First-principles data

With DFT-PBEsol, we obtain for ZnBeSi₂As₄ in I4̄, No. 82 a compression modulus of 78 GPa. With EAM (force field), we obtain for Mo₆WTa₅ in Immm, No. 71 a compression modulus of 230 GPa. Calculations on InAgMgSe₃ in Cm, No. 8 with DFT-PBEsol yield a compression modulus of 51 GPa. Calculations on Sr4Al2Ge2AsP in Pm with DFT-PBEsol yield a compression modulus of 34 GPa. Calculations on Ti₆NO₂ in P3̄1m, No. 162 with DFT-PBEsol yield a compression modulus of 207 GPa. Calculations on cubic barium fluoride in Fm3̄m, No. 225 with HISS yield a compression modulus of 61 GPa. When it is measured, the bulk modulus is 58.1 GPa (298 K, ultrasonic pulse superposition). Calculations on FeP (iron monophosphide) in C2/m, No. 12 with PET-OMat-S (machine-learned potential) yield a compression modulus of 193 GPa. Experiment gives FeP (MnP-type orthorhombic, Pnma) a bulk modulus of 205 GPa (high-pressure diffraction). Calculations on Bi₆Sn₃CeLa₂ in C2/m, No. 12 with DFT-PBEsol yield a compression modulus of 61 GPa. With DFT-PBEsol, we obtain for CuI₂Br in P2₁/m, No. 11 a compression modulus of 17 GPa. With r²SCAN+D3(BJ), we obtain for Sr₂SeI₂ in C2/m, No. 12 a compression modulus of 18 GPa. With DFT-PBEsol, we obtain for Al₂GeTe in I4̄2d, No. 122 a compression modulus of 54 GPa. Calculations on ordered In₀.₆Al₀.₄As₀.₂Sb₀.₈ in C2, No. 5 with PET-OMAD-S+D3(BJ) (machine-learned potential) yield a compression modulus of 52 GPa. With DFT-PBEsol, we obtain for Zn₄PdPt₅ in P4/mmm, No. 123 a compression modulus of 211 GPa. Calculations on Ni₈Co₄Fe in C2/m, No. 12 with DFT-PBEsol yield a compression modulus of 232 GPa. With DFT-PBEsol, we obtain for ordered HfSi₀.₅Ge₀.₅O₄ in I4̄m2, No. 119 a compression modulus of 225 GPa. With EAM (force field), we obtain for Ni₃Pt₅Fe₂ in C2/m, No. 12 a compression modulus of 212 GPa. With PET-OMAD-S (machine-learned potential), we obtain for Ag₂GeS₃ in Imm2, No. 44 a compression modulus of 61 GPa. Calculations on Al₄Rh₃ in R3̄m, No. 166 with DFT-PBEsol yield a compression modulus of 171 GPa. With DFT-PBEsol, we obtain for Pb4SnS3Se2 in Cm a compression modulus of 53 GPa. With MACE-MPA-0+D3(BJ) (machine-learned potential), we obtain for ordered CuSbSe₀.₇₅S₀.₂₅Te in Pm, No. 6 a compression modulus of 45 GPa. Calculations on CdGeO₃ (cadmium metagermanate) in R3̄c, No. 167 with SevenNet-l3i5+D3(BJ) (machine-learned potential) yield a compression modulus of 192 GPa. With PET-OMAD-S (machine-learned potential), we obtain for Sn2Zr3Se8 in C2/m a compression modulus of 43 GPa. With PET-OMat-S (machine-learned potential), we obtain for BaSrTl2I6 in R3 a compression modulus of 13 GPa. Calculations on Nb4CoPtAl6 in P-3m1 with MACE-MPA-0 (machine-learned potential) yield a compression modulus of 165 GPa.